DFT results

[HSE06] tetragonal Mg2CuAlS4 (space group I-42m): mean electron effective mass = 0.25 electron masses
[PBEsol] monoclinic Pd3Au2In2 (space group C2/m): formation energy = -0.39 eV per atom
[HSE06+D3(BJ)] monoclinic C16H10ZnN4S4 (space group C2), +2% biaxial strain in (010), no Poisson relaxation: computed band gap = 3.64 eV
[PBEsol+DMFT] trigonal VW3Se7Te (space group P3m1): largest lasting moment of a d shell in the paramagnet = 0.673 μB, largest instantaneous moment of a d shell = 1.945 μB, mass enhancement of the quasiparticles = 1.620
[PBEsol] tetragonal Rb2NiH4 (space group I4/mmm): lowest optical phonon at the zone centre (negative if imaginary) = 58.10 cm⁻¹
[PBEsol] tetragonal K2TeCl4Br2 (space group I4/mmm): hole mass (harmonic mean over directions) = 1.234 m_e
[LAK] Ba5Bi2OSe (space group P4/mmm) (remark: doubtful: it includes the strain energy of another functional's geometry): formation energy = -1.70 eV per atom
[r2SCAN] WO3 (space group P4/nmm), +0.75% shear strain between [001] and [100]: energy relative to the unstrained cell = 0.185 meV/atom, shear stress = 0.467 GPa
[SevenNet-0 (machine-learned potential)] tetragonal FePtGa2 (space group P4/mmm): shear modulus (Hill average) = 22.70 GPa, Young's modulus (Hill average) = 63.87 GPa, elastic constant C11 = 186.1 GPa, elastic constant C12 = 135.0 GPa, elastic constant C13 = 107.7 GPa, elastic constant C33 = 99.89 GPa
[MACE-MPA-0 (machine-learned potential)] Ti3MoRu2 (space group P-3m1): shear modulus (Hill average) = 82.88 GPa, Young's modulus (Hill average) = 219.1 GPa, elastic constant C11 = 311.2 GPa, elastic constant C12 = 141.4 GPa, elastic constant C13 = 167.8 GPa, elastic constant C33 = 270.8 GPa
[BEEF-vdW] trigonal TiMnTe4 (space group P-3m1), (0001) in-plane biaxial strain of +3%: energy relative to the unstrained cell = 8.719 meV/atom, mean in-plane stress, positive in tension = 1.639 GPa
[r2SCAN+rVV10] trigonal Sn2TiSe6 (space group P-31m): volume = 25.3 Å³ per atom
[TM] trigonal PtNiCu2Al6 (space group P3m1), (0001) in-plane biaxial strain of +0.5%: density of states within about 0.2 eV of the Fermi level = 0.198 states/eV per atom
[MS2] cubic BaTiPb2O6 (space group F-43m) (remark: doubtful: it includes the strain energy of another functional's geometry): formation energy = -2.03 eV per atom
[MACE-MPA-0 (machine-learned potential)] Ni5Ag2Sb (space group I4/mmm): bulk modulus = 140 GPa
[SCAN] rock-salt SrS (space group Fm-3m): volume = 27.5 Å³ per atom [experiment: volume 27.27 Å³/atom (diffraction)]
[PBEsol] orthorhombic Ir5RhCo10 (space group C222): lattice constant a = 5.082 Å, lattice constant b = 14.51 Å, lattice constant c = 5.082 Å, density = 14.65 g/cm³, mean distance to the nearest neighbour = 2.516 Å
[r2SCAN] Ag2SnWO6 (space group R3): formation energy = -1.48 eV per atom
[r2SCAN] tetragonal Fe5GaAl2 (space group I4/mmm) (remark: doubtful: it relaxed to a cell whose proportions differ from the given one's by over 8%): density of states within about 0.4 eV of the Fermi level = 0.655 states/eV per atom, spin polarisation near the Fermi level = -43.56 %, largest spin moment on one atom = 2.726 μB
[OFR2] L10 NiFe (space group P4/mmm), sheared by +3.38% between the [100] and [001] axes: computed band gap = 0.00 eV
[LDA (VWN)] tetragonal Pt5AgP (space group P4/mmm): density of states within about 0.2 eV of the Fermi level = 0.781 states/eV per atom
[r2SCAN+D3(BJ)] trigonal ordered In0.625Ga0.375Se (space group P3m1), -1% strain applied along the [11-20] axis: volume = 27.5 Å³ per atom
[AM05] hexagonal Au5Zn (space group P-62m): density of states within about 0.2 eV of the Fermi level = 0.270 states/eV per atom
[r2SCAN+rVV10] GeBi2Sb2Te7 (space group P-3m1): lattice constant a = 4.313 Å, lattice constant c = 24.25 Å, density = 6.918 g/cm³, mean distance to the nearest neighbour = 3.035 Å